Compound; Space group; System; experiment; Functional; Remark; Result
CdSe3Zn2; I212121; -; -; PET-OMat-S (machine-learned potential); -; formation energy -0.53 eV per atom
InKSe2; P-3m1; -; InKSe2 (C2/c): band gap = 2.71 eV (film, UV/visible spectroscopy); HSE06; -; computed min. direct gap 2.209 eV
Cd2MgTe4Zn; Cm; -; -; PBEsol+D3; -; electron effective mass 0.10 m_0
Cr7Mn; I4/mmm; -; -; PET-OMat-S (machine-learned potential); -; lowest q = 0 optical phonon frequency ν_opt (minus sign if imaginary) 180.0 cm^-1
Al3CoGe2Sc3; P-62m; -; -; optB88-vdW; -; DOS near E_F (about ±0.2 eV) 0.346 states/eV per atom
Mg3Au2Ag; P4/mmm; -; -; r2SCAN; -; ρλ product along [001] 10.61 10⁻¹⁶ Ω m²
AlNi2Pd; P4/mmm; -; -; HISS; "doubtful: the cell isn't fully relaxed; without LO-TO splitting"; highest optical phonon frequency at Γ 298 cm^-1
Ge4SSeTe2; R3m; -1% biaxial strain in the (0001) plane; -; HSE12s; -; "computed min. direct gap 0.923 eV; E(ε) − E(0) 1.540 meV/atom; half-trace of the in-plane stress tensor (compression negative) -0.993 GPa"
B3Re; R-3m; -; -; r2SCAN; -; electron-phonon resistivity at 300 K 57.2 micro-ohm cm
polar orthorhombic O2Zr; -; (010) biaxial strain, ε = -0.5%; -; PBEsol; -; "E(ε) − E(0) 0.674 meV/atom; half-trace of the in-plane stress tensor (compression negative) -1.930 GPa"
MgZnSSe; P-4m2; -; -; r2SCAN; -; "a-axis length 4.001 angstrom; unit-cell parameter c 11.36 angstrom; mass per unit volume 3.665 g/cm³; avg. NN distance r_NN 2.424 angstrom; minimum distance from Se to its nearest neighbors 2.455 angstrom; distance from selenium to the furthest atom in its first coordination sphere 2.545 angstrom"
BaF6Sn; Fm-3m; (001) biaxial strain, ε = -1.6%; -; r2SCAN; -; computed bandgap 6.92 eV
IrRhZnGa; F-43m; +1.5% biaxial strain in the (110) plane; -; MACE-MPA-0 (machine-learned potential); without LO-TO splitting; highest optical phonon frequency at Γ 195 cm^-1
CaPd2Sb; R-3m; -; -; PET-OMAD-S (machine-learned potential); -; K_0 58 GPa
BiCaClMg; R-3m; -; -; PBEsol+D3; -; K_0 44 GPa
AgAl6Ba2Cu; R-3m; -; -; r2SCAN; -; volume 23.6 Å^3/atom